Computed values

* SrBiO2Cl (Cmcm): DFT-HSE06 computed bandgap 4.5 eV; vs lab value: band gap = 3.5 eV (powder)
* Li2SiS3 (Cmc21, #36): r2SCAN, harmonic min ω_opt(Γ) (r2SCAN, < 0 if imaginary) 94 1/cm, frequency of the top phonon branch at Γ at the r2SCAN level, ignoring LO-TO splitting 593 1/cm, lowest wavenumber of the cell-doubling phonons calculated with r2SCAN (negative if imaginary) 59 1/cm, wavenumber of the largest imaginary mode at the r²SCAN level (written as negative, 0 if absent) 0 1/cm, highest lattice vibrational frequency from the r2SCAN meta-GGA 637 1/cm, average phonon frequency (r2SCAN) 291 1/cm
* YAuS2 (R-3m): DFT-HSE06 computed min. direct gap 3.61 eV, computed electronic band gap Eg with SOC included 2.70 eV, crystallographic density Dx 5.40 g/cm3, energy relative to competing phases 26 meV/atom
* NiMgGe2O6 (C2/c, #15): r2SCAN+U largest atomic magnetic moment 1.71 μ_B, saturation magnetization 0.00 T, energy of the lowest non-ferromagnetic order relative to the ferromagnetic state -2 meV per magnetic atom
* barium pernitride (BaN2) (C2/c, #15): DFT-PBEsol V/N 18 Å³ per atom; vs lab value: volume = 18.37 Å³/atom (295 K, diffraction)
* Mg2Ca2As2O (I4/mmm, #139): r2SCAN+rVV10 V/N 19 Å³ per atom
* SrLiN (P42/mmc, #131): the RPA on formation and cohesion (on r2SCAN's orbitals) atomisation energy per atom within the random phase approximation (RPA) 3.17 eV/atom, formation energy E_f at the RPA level -0.59 eV/atom
* Os4TaHf5 (P4/mmm, #123), compare: mixture: RPBE RPBE band gap 0.00 eV
* Mn4Fe3 (P1): DFT-r2SCAN magnetic moment per atom 1.2 μ_B/atom
* TiRh (P4/mmm): r2SCAN+rVV10 (remark: the magnetic order is undecided) magnetic moment per atom 0.0 μ_B/atom
* cobalt antimony sulfide (CoSbS) (P213, #198): r2SCAN+rVV10 formation energy -0.4 eV/atom
* KTlSe3 (P21/c), (010) surface: DFT-r2SCAN surface energy σ 0.1 J/m^2
* ordered Hf0.25Ti0.75 (P63/mmc, #194): DFT-r2SCAN magnetic moment per atom 0.0 μ_B/atom
* Mo3Ba4O10 (I4/mmm, #139): DFT-r2SCAN magnetic moment per atom 0.0 μ_B/atom
* Sc6BiS4 (Cmcm, #63): r2SCAN, harmonic min ω_opt(Γ) (r2SCAN, < 0 if imaginary) 47 1/cm, frequency of the top phonon branch at Γ at the r2SCAN level, ignoring LO-TO splitting 390 1/cm, lowest wavenumber of the cell-doubling phonons calculated with r2SCAN (negative if imaginary) 25 1/cm, wavenumber of the largest imaginary mode at the r²SCAN level (written as negative, 0 if absent) 0 1/cm, highest lattice vibrational frequency from the r2SCAN meta-GGA 391 1/cm, average phonon frequency (r2SCAN) 212 1/cm
* chromium(II) orthosilicate (Cr2SiO4) (Fddd, #70): DFT (HSE06) HSE06 generalized Kohn–Sham gap underlying the G₀W₀ calculation 3.95 eV
* OsMn3V4 (Pmmm, #47): DFT-r2SCAN formation energy -0.3 eV/atom
* ZnAl2GeN4 (Pmn21): DFT-r2SCAN crystallographic density Dx 4.73 g/cm3, energy relative to competing phases -3 meV/atom, crystal binding energy relative to isolated atoms 4.95 eV/atom
* La3Mn4Sn4 (Immm): DFT-r2SCAN formation energy -0.6 eV/atom
* bismuth dioxide (BiO2) (C2/c, #15): r2SCAN+rVV10 formation energy -1.2 eV/atom
* (011) Ca2P2Se6 surface (P21/c, #14): DFT-r2SCAN VBM depth below vacuum 5.8 eV
* P4O6S4 (I-4c2, #120): r2SCAN+D4 magnetic moment per atom 0.0 μ_B/atom
* K2MnGe3O8 (R3m): DFT-HSE06 magnetic moment per atom 0.0 μ_B/atom
* CdCu2GeTe2S2 (C2, #5): DFT-r2SCAN V/N 24 Å³ per atom